Simulation summary

Crystal & Space group & lab value & Functional & Volume [Å³ per atom] \\
\hline
SnGeSe2 & Cmc21 & - & PET-OMat-S (machine-learned potential) & 26.5 \\
TaSiC2 & P63mc & - & MACE-MPA-0 (machine-learned potential) & 12.5 \\
hexagonal BaNbS$_3$ & P6$_3$/mmc & - & MACE-MPA-0 (machine-learned potential) & 23.6 \\
orthorhombic Mo$_2$WO$_9$ & Cmmm & - & PET-MAD-S 1.6 (machine-learned potential) & 14.9 \\
HfWO4 & F222 & - & PBEsol & 12.3 \\
LaCu2Sn2 & P4/nmm & volume = 20.94 Å³/atom (diffraction) & PET-OMAD-S (machine-learned potential) & 20.8 \\
tetragonal CdInGaSe$_4$ & I$\bar{4}$ & - & PBE & 28.4 \\
TiVO4 & P-421m & - & SevenNet-l3i5 (machine-learned potential) & 10.5 \\